Computed values

Sc<sub>4</sub>AgZn (P4/mmm) was studied in r2SCAN, where its DOS near E<sub>F</sub> (about ±0.2 eV) equals 1.478 states/eV per atom, its direction-averaged Drude plasma frequency equals 2.804 eV, its ab-plane unscreened plasma frequency equals 2.923 eV, its Drude ħω_p (c-axis component) equals 2.550 eV, its bulk resistivity × MFP, directional mean equals 15.79 10⁻¹⁶ Ω m² and its ρλ perpendicular to the c-axis equals 14.90 10⁻¹⁶ Ω m².
Li<sub>2</sub>AgBiCl<sub>6</sub> (R3) was studied in optB88-vdW (remark: doubtful: it includes the strain energy of another functional's geometry), where its formation energy per atom equals -1.4 eV/atom.
BaPbTe2 (R3m) was studied in PBEsol, where its average volume per atom equals 38 Å^3/atom.
In<sub>6</sub>P<sub>2</sub>AsSb<sub>3</sub> (P3m1) was studied in LDA, where its elastic stiffness coefficient c<sub>44</sub> equals 20.59 GPa, its Poisson's ratio ν<sub>H</sub> in the Hill approximation equals 0.297, its empirically estimated Vickers hardness equals 3.831 GPa, its polycrystalline longitudinal elastic wave velocity v<sub>l</sub> equals 3.975 km/s, its isotropic aggregate V<sub>S</sub> equals 2.136 km/s and its Debye temperature from elastic constants equals 229.4 K.
Zr<sub>2</sub>Al (I4/mcm) was studied in MACE-MPA-0 (machine-learned potential), where its formation energy per atom equals -0.3 eV/atom.
Within HSE06, MoSi2-type Ti<sub>2</sub>Pd (I4/mmm) is found to have an average volume per atom of 16 Å^3/atom. Measurements on it find a volume of 16.00 Å³/atom (diffraction).
Within PET-OMat-S (machine-learned potential), Sc<sub>2</sub>RuAl (P4/mmm) (P = 1.5 GPa) is found to have an average volume per atom of 18 Å^3/atom.
Within HSE06+BSE, RbGaH<sub>4</sub> (F-43m) (biaxially strained by +0.5% in the (111) plane) is found to have a binding energy E<sub>b</sub> of the lowest-energy direct exciton of 1.312 eV, an excitation energy of the lowest-lying bright excitonic state of 5.076 eV and a 589 nm refractive index with excitonic contributions included of 1.839.
TiNiSi<sub>4</sub> (R-3m) was studied in HSE06 (remark: without LO-TO splitting), where its highest phonon wavenumber at q = 0 (without LO–TO splitting) equals 425 1/cm.
ordered Sn<sub>0.1</sub>Ge<sub>0.9</sub> (Cm) was studied in MACE-MPA-0 (machine-learned potential), where its average volume per atom equals 24 Å^3/atom.
SrBaNI (P-6m2) was studied in PBEsol+D3(BJ), where its formation energy per atom equals -1.6 eV/atom.
Sn<sub>5</sub>Ge<sub>4</sub>Si<sub>3</sub> (Cm) was studied in r2SCAN, where its average volume per atom equals 27 Å^3/atom.
3R delafossite YCuO<sub>2</sub> (biaxially strained by -2% in the (11-20) plane) was studied in WC, where its average volume per atom equals 15 Å^3/atom.
Within r2SCAN+SOC, Na<sub>2</sub>In<sub>3</sub>Br<sub>2</sub>Cl<sub>3</sub> (Cm) is found to have a formation energy per atom of -1.3 eV/atom.
Within MEAM (force field), MnFe<sub>7</sub> (Fm-3m) is found to have an average volume per atom of 12 Å^3/atom.
InGaSSe<sub>2</sub> (R3m) was studied in OFR2, where its harmonic average of the effective mass of holes over crystal directions equals 0.557 m_e.